Computed values

formula, symmetry, system, theory, calculated bandgap [eV], measured
monoclinic Ag3Al5, Cm, -, DFT-HSE06, 0.00, -
Pd3Au5, Cmmm, -, rSCAN, 0.00, -
monoclinic ordered MoSe0.5Te1.5, Cm, "isolated sheet, 2 layers", rSCAN, 0.95, -
rhombohedral Ta3CSe3, R-3, -, HSE06+D3(BJ), 0.00, -
monoclinic FePt2Ni8(100) surface, C2/m, 12.3 Å film, HISS, 0.00, -
LaYRhCu, F-43m, "(110) surface, 9.9 Å film", DFT-HSE06, 0.00, -
ZrTiFe2Ir2Ga2, P-4m2, -, DFT-HSE06, 1.30, -
monoclinic AlNbO4, C2/c, -, r²SCAN+rVV10, 3.12, -
trigonal BaLaNi2As2(11-20) surface, P-3m1, 8.2 Å film, DFT-HSE06, 0.00, -
HfFeRhAl, -, "(110)-oriented slab, about 9 Å thick, with In for the outermost Al", DFT-HSE06, 0.00, -
monoclinic ordered Co3Ga2Sn1.5Ge0.5, C2, -, DFT-HSE06, 0.00, -
hexagonal ZrO, P-62m, "(10-10) surface, 16.7 Å film", DFT-PBEsol, 0.00, -
trigonal ordered Ba0.5Sr0.5PtGa(11-20) surface, P-3m1, 8.7 Å film, DFT-HSE06, 0.00, -
BaIr2, P4332, "(001) surface, 8.4 Å film", DFT-HSE06, 0.00, -
monoclinic ordered In0.6Al0.4P, Cm, -, DFT-HSE06, 2.07, "In0.6Al0.4P (alloy, P63mc): band gap = 2.23 eV (nanostructure, 300 K, photoluminescence)"
trigonal TaWN(10-10) surface, P31m, 18.0 Å film, DFT-HSE06, 0.00, -
tetragonal CaLaZn(100) surface, I4mm, 3.6 Å film, r²SCAN+SOC, 0.00, -
U2O2Te, I4/mmm, "(101) surface, 7.4 Å film", DFT-r2SCAN, 0.20, -
rhombohedral MgY2CoO6(11-20) surface, R-3, 10.8 Å film, r²SCAN+rVV10, 0.57, -
rhombohedral BaZnAl2(11-20) surface, R-3m, 4.3 Å film, DFT-HSE06, 0.00, -
rhombohedral La2Pd6P(0001) surface, R-3m, 17.0 Å film, rev-vdW-DF2, 0.00, -
CoPt, -, "(001)-oriented slab, about 7 Å thick", PBEsol+DMFT, 0.00, -
Ba3MnN3, P63/m, "(0001) surface, 5.4 Å film", DFT-PBEsol, 0.00, -
orthorhombic Cu2ZnO3(100) surface, Pmmn, 3.9 Å film, WC, 0.16, -